* InGaAl2O6 [R3], -0.75% biaxial strain in the (0001) plane: SevenNet-0 (machine-learned potential) mean atomic volume 10 Å3/atom
* In2GaAlN4 [Cm], +2% uniaxial strain along [100]: GFN1-xTB (tight binding) mean atomic volume 15 Å3/atom
* Co2GeSi [P4/mmm], at 8 GPa: revTPSS mean atomic volume 11 Å3/atom
* In3AlP4 [P-43m], -1.2% biaxial strain in the (001) plane: r²SCAN mean atomic volume 24 Å3/atom
* w-BN [P63mc], -2% uniaxial strain along [11-20]: non-SCC DFTB (tight binding) mean atomic volume 6 Å3/atom; vs measured: unstrained BN (F-43m): volume = 5.91 Å³/atom (diffraction)
* Cu6AlGa [Pmm2]: GGA-PBEsol mean atomic volume 12 Å3/atom
* CuGaW2O8 [P2]: PBE+U mean atomic volume 11 Å3/atom
* PtCu [P3m1]: MS2 mean atomic volume 13 Å3/atom